crystal	symmetry	theory	result	experiment
GaSe	Fm-3m	DFT-PBE	average volume per atom 21.2 A^3/atom	GaSe (P63/mmc): volume = 24.13 Å³/atom (diffraction)
Mg2B2O5	P-1	TASK	calculated energy difference ΔEg between the smallest direct and fundamental band gaps in TASK 0.12 eV	-